Simulation summary

formula  symmetry  system  method  remark  cell volume per atom [Å^3/atom]  experiment
PbRu2S6  P-31m  under an applied pressure of 6 GPa  HISS  -  17  -
Ni4PdPt3  Pmm2  -  hybrid DFT (HSE06)  doubtful  14  -
Be2Si2P3Bi  C2  -  DFT (r2SCAN)  -  19  -
corundum-type Mg4Ta2O9  P-3c1  +1.5% biaxial strain in the (0001) plane  hybrid DFT (HSE06)  -  11  unstrained Mg4Ta2O9 (P-3c1): volume = 10.82 Å³/atom (diffraction)
PtCo3Ni  R3m  +1.5% uniaxial strain along [010]  PET-OMat-S (machine-learned potential)  -  12  -
ordered Sr0.5Ca0.5NbO3  Pmn21  -  PET-OMat-S (machine-learned potential)  -  13  -
AlCoNi  P3m1  -  MS-B86bl  doubtful  12  -
AsLi2Ni3  R-3m  -  vdW-DF2  -  14  -
FeCoPd4Ni10  C2/m  -  EAM (force field)  -  12  -
CdH12O9Te  R3  under an applied pressure of 4.5 GPa  PET-MAD-S 1.6 (machine-learned potential)  -  9  -
CrN5Ti4  I4/mmm  -  MACE-MPA-0 (machine-learned potential)  -  9  -
Sr2ZrPt3Sb4  P-4m2  -  MACE-MPA-0 (machine-learned potential)  -  25  -
BeCdHgSe3  P3m1  -  MACE-MPA-0 (machine-learned potential)  -  26  -
magnesium orthotitanate  Imma  (010) plane strained biaxially by -2.4%  DFT-PBEsol  -  10  -
tetragonal lanthanum vanadate  I41/amd  uniaxial strain ∥ [100]: +2%  DFT-PBEsol  -  15  unstrained LaVO4 (P21/c): volume = 13.90 Å³/atom (293 K, diffraction)
MgNb2C  R3m  -  DFT (r2SCAN)  -  16  -